DFT results

## CoNiGeSi (P21), -1% biaxial strain in the (010) plane
DFT (PBE) results
volume: 11.8 Å³ per atom

## Zn2SSe (R3m), -1.2% uniaxial strain along [0001]
DFT (PBE) results
volume: 21.9 Å³ per atom

## tungsten diarsenide (WAs2) (C2/m)
DFT (PBE) results
volume: 17.3 Å³ per atom

## ScYAl2O6 (R32), at 6 GPa
DFT (PBE) results
volume: 9.7 Å³ per atom

## TeSeMoO9 (Amm2)
DFT (PBE) results
volume: 13.4 Å³ per atom

## Mg2TeS (P4/mmm)
DFT (PBE) results
volume: 22.5 Å³ per atom

## YGa3InN5 (Imm2)
DFT (PBEsol) results
volume: 11.1 Å³ per atom

## zinc(II) oxide (ZnO) (F-43m), (110) plane strained biaxially by -4.5%
SCAN results
volume: 11.3 Å³ per atom
lab value: unstrained ZnO (P63mc): volume = 11.90 Å³/atom (293 K, diffraction)